Computed values

HSE06 gives MgCd2HgTe4 (space group P-42m) (at 1 GPa) (remark: without LO-TO splitting) a highest phonon wavenumber at q = 0 (without LO–TO splitting) of 255 1/cm.
rev-vdW-DF2 gives SnHg₂Cd₂S₅ (space group Imm2) (remark: doubtful: the gap is so narrow that the bands may be inverted) a harmonic mean of the directional hole effective masses of 1.996 m_0.
r2SCAN gives Sc₂AlSi₂ (space group Immm) an electronic density of states near the Fermi level (within about 0.2 eV) of 0.472 states/eV per atom, a Drude ħω_p (rms average over x, y and z) of 4.324 eV and a ρ0λ averaged over transport directions of 14.59 10⁻¹⁶ Ω m².
PBEsol predicts that HgZn₄SeTe₄ (space group Cm) (under biaxial strain of +0.75% in the (001) plane) (remark: without LO-TO splitting) has a highest phonon wavenumber at q = 0 (without LO–TO splitting) of 206 1/cm.
rVV10 predicts that ordered SnS₁.₂₅Se₀.₇₅ (space group Pm) has a K0 of 35 GPa.
r2SCAN predicts that Zr₂WIn (space group P4/mmm) has a ρλ perpendicular to the c-axis of 13.84 10⁻¹⁶ Ω m² and a product of resistivity and electron mean free path along the c direction of 21.86 10⁻¹⁶ Ω m².
WC predicts that Ca₂SnTe₃ (space group P-3m1) has an effective mass of electrons of 0.20 m_0.
r2SCAN+rVV10 predicts that PtS₆F₂ (space group C2/m) has an E_f of -0.5 eV atom⁻¹.
r2SCAN gives Sc₃TiZn₄ (space group P4/mmm) an E_f of -0.4 eV atom⁻¹.
LAK gives CsPN₂ (space group Fd-3m) an effective mass of electrons of 0.37 m_0.
HSE06 gives PtCuAl₂ (space group I-4m2) (remark: doubtful: it includes the strain energy of another functional's geometry) an E_f of -0.7 eV atom⁻¹.
PBEsol predicts that Li2LaBiSe2S2 (space group P2/m) has a volume per atom of 23 Å^3/atom.
PBEsol gives BeHg₃S₄ (space group P-43m) a calculated smallest valence-to-conduction band gap at the same k-point of 0.578 eV.
HSE06 predicts that MgZnSeTe (space group R3m) (under biaxial strain of -0.8% in the (0001) plane) has a calculated smallest valence-to-conduction band gap at the same k-point of 2.480 eV.
In experiments on TaNO (C2/m), the volume is 13.51 Å³/atom (diffraction). SevenNet-0+D3(BJ) (machine-learned potential) predicts that TaNO (space group C2/m) has a volume per atom of 14 Å^3/atom.
GAM gives ordered Sn₀.₈Ge₀.₂Te (space group R-3m) an E_f of -0.1 eV atom⁻¹.